First-principles data

orthorhombic scandium(III) molybdate; r²SCAN; mean atomic volume 18.2 Å³/atom
Y2MoO6 (P2/c); r²SCAN; mean atomic volume 12.4 Å³/atom; vs expt.: Y2MoO6 (C2/c): volume 12.70 Å³/atom (diffraction)
NbSbO<sub>5</sub> (P-1); r²SCAN; mean atomic volume 11.9 Å³/atom
hexagonal Mg<sub>2</sub>Ni; r²SCAN; mean atomic volume 16.7 Å³/atom; vs expt.: volume 17.25 Å³/atom (diffraction)
La<sub>12</sub>IrIn<sub>4</sub> (Im-3m), NM calculation; r²SCAN; mean atomic volume 32.5 Å³/atom
ZrHg<sub>2</sub> (P4/mmm); r²SCAN; mean atomic volume 26.8 Å³/atom
La16Au24Al7At (Cm); r²SCAN; mean atomic volume 24.5 Å³/atom
HfTiTc<sub>2</sub> (Fm-3m); r²SCAN; mean atomic volume 16.0 Å³/atom
Ag<sub>24</sub>RuSb<sub>7</sub>O<sub>32</sub> (C2); r²SCAN; mean atomic volume 13.9 Å³/atom
La<sub>2</sub>Pd<sub>6</sub>Be (Fm-3m); r²SCAN; mean atomic volume 17.7 Å³/atom
SrZn<sub>2</sub>As<sub>2</sub> (P-3m1); r2SCAN+rVV10; mean atomic volume 22.1 Å³/atom
AuGaO<sub>2</sub> (P6<sub>3</sub>/mmc); r²SCAN; mean atomic volume 12.0 Å³/atom
Be2PoTe (P-4m2); HSE06; mean atomic volume 23.6 Å³/atom
Nd<sub>3</sub>MgAlS<sub>7</sub> (P6<sub>3</sub>); r²SCAN; mean atomic volume 22.4 Å³/atom
B33 HfPt (Cmcm); r²SCAN; mean atomic volume 18.6 Å³/atom; vs expt.: HfPt (Pm-3m): volume 16.85 Å³/atom (diffraction)
In<sub>2</sub>SiO<sub>5</sub> (P-1); r2SCAN+rVV10; mean atomic volume 12.1 Å³/atom
LiZn<sub>8</sub>Zr<sub>9</sub>N<sub>18</sub> (P3m1); r²SCAN; mean atomic volume 12.3 Å³/atom
PdAl2O4H (P63/mmc); r²SCAN; mean atomic volume 9.0 Å³/atom
Zn<sub>9</sub>GeF<sub>20</sub> (C2/m); HSE06; mean atomic volume 12.1 Å³/atom
PdGa<sub>5</sub>Al<sub>3</sub>O<sub>14</sub> (Cm); r²SCAN; mean atomic volume 10.4 Å³/atom
Sc3TiN4 (Cmmm); r²SCAN; mean atomic volume 10.8 Å³/atom
TlIn(BO<sub>3</sub>)<sub>2</sub> (R32); r²SCAN; mean atomic volume 11.0 Å³/atom
Y<sub>5</sub>Th<sub>2</sub>Sc<sub>2</sub> (Cmcm); r2SCAN+rVV10; mean atomic volume 31.1 Å³/atom
Sc<sub>6</sub>(CN<sub>2</sub>)<sub>3</sub>N<sub>4</sub> (R-3m); r²SCAN; mean atomic volume 12.0 Å³/atom
Sr<sub>2</sub>ScV<sub>2</sub>O<sub>9</sub> (P2<sub>1</sub>/m); r2SCAN+U; mean atomic volume 13.9 Å³/atom
Ni23Pt19 (Cmmm); r²SCAN; mean atomic volume 12.9 Å³/atom
ScCoSi (P4/nmm); r²SCAN; mean atomic volume 15.1 Å³/atom
Ru3AlGe2 (Cmmm); r²SCAN; mean atomic volume 13.4 Å³/atom
GaCrMoO<sub>6</sub> (P4<sub>2</sub>nm); r2SCAN+U; mean atomic volume 10.3 Å³/atom
YGeTe (P4/nmm); r²SCAN; mean atomic volume 25.5 Å³/atom
RbZr4N5 (R-3m); r2SCAN+rVV10; mean atomic volume 13.6 Å³/atom
Sc10Zr5Ru10Ag9Si (I4); r²SCAN; mean atomic volume 17.5 Å³/atom